Calculated properties

hybrid DFT (HSE06) run on LaPd₂Si₂ (lanthanum palladium silicide) in I4/mmm, tetragonal, Si 2p3/2 core level finished: binding energy relative to the Fermi level = 98.81 eV
DFT (r2SCAN) run on 51R-SiC in R3m, rhombohedral, at 600 K finished: median mean free path of heat-carrying phonons = 150 nm, median group velocity vg of the heat carriers = 6.6 km s⁻¹, median heat-carrier lifetime = 15 ps
r²SCAN with spin–orbit coupling run on S5 Sb1 Se1 in P1, triclinic, valence-band holes finished: absolute Seebeck coefficient S(T = 300 K) at doping level N = 1e+18 cm⁻³ = 682 uV/K, absolute Seebeck coefficient S(T = 300 K) at doping level N = 1e+19 cm⁻³ = 484 uV/K, absolute Seebeck coefficient S(T = 300 K) at doping level N = 1e+20 cm⁻³ = 287 uV/K, absolute Seebeck coefficient S(T = 300 K) at doping level N = 1e+21 cm⁻³ = 94 uV/K
DFT (PBEsol) run on TiFe₆Ge₆ (titanium iron germanide) in P6/mmm, hexagonal finished: plasma energy of the carriers of each spin = 1.5 eV, density of states at the Fermi level per spin = 0.30 per eV per atom, EPC constant λ (each spin) = 0.53, transport electron-phonon coupling constant for each spin channel = 0.54
DFT (r2SCAN) run on 2H-BaNiO₃ in P6₃/mmc, hexagonal, O 1s core level, reference: IrO2, in space group 136 finished: EB measured from E_VBM = 528.09 eV, shift in binding energy = -1.91 eV, initial-state contribution to the binding energy shift = -2.52 eV, core-hole screening contribution to the binding energy shift = 0.61 eV
r²SCAN with spin–orbit coupling run on Th(NO3)2(OH)2·2H2O in C2/c, holes (remark: The holes are so heavy that they may hop rather than move in bands, which the calculation assumes) finished: absolute Seebeck coefficient S(T = 600 K) at doping level N = 1e+18 cm⁻³ = 840 uV/K, absolute Seebeck coefficient S(T = 600 K) at doping level N = 1e+19 cm⁻³ = 642 uV/K, absolute Seebeck coefficient S(T = 600 K) at doping level N = 1e+20 cm⁻³ = 443 uV/K, absolute Seebeck coefficient S(T = 600 K) at doping level N = 1e+21 cm⁻³ = 243 uV/K
r²SCAN and r²SCAN+rVV10 run on antifluorite Rb₂S in Fm-3m, cubic finished: high-frequency dielectric constant = 3.00, lattice contribution to the static dielectric constant = 2.64, refractive index = 1.73, refractive index anisotropy (Δn) = 0.000, electronic zero-frequency reflectivity R(0) = 0.072, electronic part of the polarisability (αel) = 10.9 Å³ per formula unit
DFT (r2SCAN) run on cubic NiP₂ finished: volumetric expansion from zero-point vibrations relative to the static lattice = 0.60 % of volume, volume V at room temperature = 13.55 A^3/atom, density at room temperature = 4.93 g/cm3, static-lattice bulk modulus = 156 GPa, bulk modulus K at T = 0 K = 152 GPa, bulk modulus K at room temperature = 150 GPa [measured: density 4.7 g/cm³ (pyrite); NiP2 (C2/c): volume 14.59 Å³/atom (diffraction)]